Simulation summary

At the r2SCAN level, MgScCu2 (P4/mmm) shows an electronic density of states near the Fermi level (within about 0.2 eV) of 0.517 states/eV per atom, a mean Fermi velocity ⟨v_F⟩ of 6.097 10⁵ m/s, an isotropically averaged Drude plasma energy of 6.091 eV, an ab-plane unscreened plasma frequency of 5.910 eV, a Drude ħω_p (c-axis component) of 6.436 eV and a directionally averaged resistivity–mean free path product of 9.158 10⁻¹⁶ Ω m².

According to optB88-vdW, Sb2Se3 (P-3m1) has a V/N of 29 A^3/atom. When Sb2Se3 (Pnma) is measured, the volume is 27.09 Å³/atom (diffraction).